monoclinic Bi3GaS3Te3 (space group #6) | r2SCAN+rVV10 | formation enthalpy -0.37 eV/atom
CoFe2Ni5 (space group Cmmm) | EAM (force field) | V/N 11.1 Å^3/atom
trigonal Ce2GeCl2 (space group #164), at 8 GPa | HSE06+D3(BJ) | magnetic moment 0.40 Bohr magnetons per atom
hexagonal TiAgAl (space group #194) | SG4 | lowest Γ-point phonon frequency excluding acoustic modes (imaginary reported as negative) 83.24 cm^-1
chalcopyrite CuAlS2 | r2SCAN | V/N 18.3 Å^3/atom [experiment: volume = 18.57 Å³/atom (diffraction)]
orthorhombic MoOs3 (space group #59), -0.75% biaxial strain in the (100) plane | PET-OMAD-S (machine-learned potential) | V/N 14.0 Å^3/atom
orthorhombic MnFe8Ni3 (space group #47), at 7.5 GPa | OFR2 | average DOS within approximately ±0.4 eV of the Fermi level 0.893 states/eV per atom | spin polarization near EF -45.36 % | largest atomic spin magnetic moment 3.220 Bohr magnetons
orthorhombic VPd3 (space group #69), +2% biaxial strain in the (001) plane, other dimensions held | PBEsol | magnetic moment 0.00 Bohr magnetons per atom
orthorhombic Fe5Ni6Al (space group #71), +0.75% uniaxial strain along [001] | PBEsol | lattice constant a 3.519 Å | b-axis length 7.015 Å | c 10.61 Å | ρ_calc 8.346 g/cc | average nearest-neighbor distance 2.449 Å | shortest Ni–neighbor distance in the first coordination shell 2.428 Å
MgBe2S3 (space group Cc) | r2SCAN | absorption edge at α = 10 μm⁻¹ 5.415 eV | reflectivity R(λ = 589 nm) 15.04 % | RI at 589 nm 2.267 | Im(ñ) at 589 nm 0.000 | RI at 193 nm 3.678 | Im(ñ) at 193 nm 1.089
Ba2SH2 (space group I4/mmm) | PBEsol (remark: without LO-TO splitting) | top zone-centre optical mode 897 cm^-1
triclinic C16H4F6P2O2 (space group #2) | HSE06+D3(BJ) (remark: doubtful) | orientationally averaged effective hole mass (harmonic average) 2.577 m_0